MgS3 [P-421m] | WC | theoretical band gap: 1.4 eV
zinc(II) selenide [P6₃mc], on the lattice of ZnS | LAK | theoretical band gap: 3.3 eV [measured: unstrained ZnSe (F-43m): band gap = 2.7 eV (bulk)]
ordered In₀.₅Ga₀.₅N [P3m1], on the lattice of InAlN2 | PBE0 | theoretical band gap: 2.3 eV [measured: In0.5Ga0.5N (alloy, wurtzite, P63mc): band gap = 1.75 eV (film, 295 K, optical absorption)]
ordered Na₀.₅Li₀.₅Se [P6₃/mmc] | HSEsol | theoretical band gap: 1.3 eV
NaAgCl₂ [P4/mmm] | HSE06@PBE | theoretical band gap: 2.8 eV
Zr2As3PS12 [Pm] | PBE0@PBE | theoretical band gap: 2.6 eV
half-Heusler YNiBi [F4̄3m] | HSE06 | theoretical band gap: 0.3 eV
WZ aluminium arsenide | HSEsol | theoretical band gap: 2.4 eV [measured: AlAs (F-43m): band gap = 2.17 eV (298 K)]
ordered Sc₀.₅Al₀.₅N [R3m], at 1.5 GPa | GLLB-SC | theoretical band gap: 5.5 eV
ferroelectric LiTaO3 [R3c], -1.2% biaxial strain in the (0001) plane | PBE | theoretical band gap: 3.9 eV [measured: unstrained LiTaO3 (R3c): band gap = 4.8 eV]
hexagonal GST147 [P3̄m1], -2.4% biaxial strain in the (0001) plane | LDA (VWN) | theoretical band gap: 0.2 eV [measured: GeSb4Te7 (amorphous): optical gap = 0.5 eV (film, optical transmission)]
SnCdO₂ [P4mm], at 4 GPa | HSE06@PBE | theoretical band gap: 0.8 eV
famatinite Cu₃SbS₄, -1.5% biaxial strain in the (100) plane | TPSS | theoretical band gap: 0.0 eV [measured: unstrained Cu3SbS4 (famatinite, I-42m): band gap = 0.74 eV (298 K)]
ordered Na₀.₅Li₀.₅BO₂ [I4̄], -2.4% uniaxial strain along [110] | HSE06@PBE | theoretical band gap: 8.6 eV
GaAlBN₃ [P3m1] | PBEsol0 | theoretical band gap: 4.8 eV
AlB₃N₂P₂ [Amm2] | PW91 | theoretical band gap: 0.0 eV